DFT results

| Crystal | Space group | Case | Method | Calculated E$_{g}$^dir [eV] | measured |
|---|---|---|---|---|---|
| GeSb$_{2}$SeTe$_{3}$ | Cm | - | rev-vdW-DF2 | 0.220 | - |
| beta-InSe | P6$_{3}$/mmc | ultrathin sheet, 1L | PBE0@PBE | 3.061 | bulk InSe (P63/mmc): band gap 1.34 eV (single crystal, 17 K, optical absorption edge) |